NiCdO4 (space group Amm2), at 15 GPa
functional: vdW-DF-C09
DOS near E_F (about ±0.2 eV): 0.486 states/eV per atom
largest single-site spin moment (m_max): 0.003 μ_B

NbAl (space group P-6m2)
functional: DFT (PBE)
lowest zone-center optical phonon frequency (negative if imaginary): 172.6 cm^-1

BaGa2ZrO6 (space group R32)
functional: DFT (PBEsol)
average electron effective mass: 0.62 mₑ

Al4PAs3 (space group Pmm2), +3% biaxial strain in the (001) plane
functional: PBEsol+D3(BJ)
direction-averaged hole mass m_h (harmonic mean): 0.248 mₑ
strain energy: 12.83 meV atom⁻¹
average in-plane stress (tensile positive): 3.075 GPa

Ca1 La2 O6 Ti1 (space group P2₁/c), +0.75% [010] uniaxial strain
functional: DFT (PBEsol)
unit cell dimension a: 5.620 Å
length of lattice vector b: 5.897 Å
lattice parameter c: 9.828 Å
calculated density: 5.732 g/cm3
avg. NN distance r_NN: 2.081 Å
shortest La nearest-neighbour distance: 2.358 Å

HgGa₂Te₄ (mercury gallium telluride) (space group I4̄)
functional: WC
volume per atom: 31.3 Å³/atom

K1 Nb1 S3 (space group R3m)
functional: revPBE
direction-averaged hole mass m_h (harmonic mean): 0.725 mₑ

Mo1 N2 W1 (space group Imm2), (010) plane strained biaxially by +1.6%, remaining dimensions unchanged
functional: DFT (r2SCAN)
DOS near E_F (about ±0.2 eV): 0.408 states/eV per atom
strain energy: 10.92 meV atom⁻¹
average in-plane stress (tensile positive): 10.82 GPa

As2 Bi1 Mg3 P1 (space group P6̄m2)
functional: DFT (PBE)
volume per atom: 30.2 Å³/atom

Ge1 Si1 (space group P6₃mc)
functional: DFT (PBE)
theoretical bandgap: 0.27 eV
observed: Si0.5Ge0.5 (alloy, amorphous): optical gap 1.43 eV (film, hydrogenated a-Si,Ge:H, about 50 at.% Ge, magnetron sputtered, Tauc plot)

O3-sodium chromite (space group R3̄m), -3% strain along [11̄00], no Poisson relaxation
functional: DFT (PBE)
remark: not the ground state
magnetic moment per atom: 0.75 Bohr magnetons per atom

PbNbO3 (space group Pm-3m)
functional: AM05
volume per atom: 13.4 Å³/atom

3R-MoSSe (space group R3m)
functional: vdW-DF2
theoretical smallest direct gap: 1.269 eV

TiO₂ (titanium dioxide) (space group P6₂22)
functional: CHGNet 0.3.0 (machine-learned potential)
remark: without LO-TO splitting
highest Γ-point phonon frequency: 908 cm^-1
observed: TiO2 (P42/mnm): highest zone-centre phonon 828 cm⁻¹ (300 K, polarised Raman)

C2 N2 Ti3 V1 (space group R3m), -4.5% biaxial strain parallel to (0001)
functional: DFT (PBEsol)
unit cell dimension a: 2.847 Å
lattice parameter c: 30.03 Å
calculated density: 5.828 g/cm3
avg. NN distance r_NN: 2.055 Å
shortest Ti nearest-neighbour distance: 2.058 Å
d_max from Ti to its first coordination shell: 2.098 Å

Al5 In2 P2 Sb5 (space group Cm)
functional: DFT (PBEsol)
remark: doubtful
average electron effective mass: 0.45 mₑ

laffittite (AgHgAsS₃)
functional: DFT (PBE)
theoretical bandgap: 1.19 eV
observed: band gap 1.9 eV (powder)

La1 Nb2 O8 Y1 (space group P2), (100) plane strained biaxially by +1.5%, remaining dimensions unchanged
functional: DFT (r2SCAN)
average electron effective mass: 2.00 mₑ

Ge2 O6 Sn1 (space group C222)
functional: SevenNet-0 (machine-learned potential)
volume per atom: 18.7 Å³/atom

K5PS4Cl2 (space group Amm2)
functional: DFT (PBE)
average electron effective mass: 0.50 mₑ

InGa4AlP6 (space group Cm), +1% biaxial strain in the (100) plane
functional: DFT (PBEsol)
d_max from Ga to its first coordination shell: 2.398 Å
strain component in the direction normal to (100): -0.606 %

Sb₂S₃ (antimony trisulfide), sheet
functional: SCAN
theoretical bandgap: 0.88 eV

Cr2 N2 Nb1 Ta1 (space group P4mm), with the lattice vectors of NbWCr₂N₂
functional: DFT (PBE)
avg. NN distance r_NN: 2.075 Å
average nearest-neighbor distance at the 5-coordinate Ta site: 2.173 Å

C1 Hf1 N3 Ti3 (space group Amm2)
functional: DFT (PBE)
volume per atom: 10.3 Å³/atom

O4 Si1 Sn1 (space group Cmmm), at a pressure of 8 GPa
functional: DFT (PBE)
lowest zone-center optical phonon frequency (negative if imaginary): 120.9 cm^-1

MgZnSSe (space group P3m1)
functional: DFT (LDA)
average electron effective mass: 0.16 mₑ

Hf1 Pt1 Si1 (space group F4̄3m)
functional: PET-OMAD-S+D3(BJ) (machine-learned potential)
volume per atom: 17.9 Å³/atom
observed: Hf1 Pt1 Si1 (Pnma): volume 15.91 Å³/atom (diffraction)

As1 Cr4 Li1 O8 (space group I4̄m2)
functional: revPBE
theoretical smallest direct gap: 1.107 eV

PdGeO2 (space group R-3m), +2.4% biaxial strain in the (0001) plane
functional: PW91
DOS near E_F (about ±0.2 eV): 0.582 states/eV per atom
average band velocity magnitude at E_F: 2.778 10⁵ m/s

KF (space group Fm-3m), +1.5% uniaxial strain along [111]
functional: CHGNet 0.3.0 (machine-learned potential)
volume per atom: 20.6 Å³/atom
observed: unstrained KF (Fm-3m): volume 19.11 Å³/atom (diffraction)

C1 Hf2 N2 Zr2 (space group R3m), +0.75% biaxial strain parallel to (0001)
functional: PW91
DOS near E_F (about ±0.2 eV): 0.427 states/eV per atom

Mg1 Mn1 Te2 (space group P4̄m2)
functional: r²SCAN+rVV10
enthalpy of formation: -0.79 eV per atom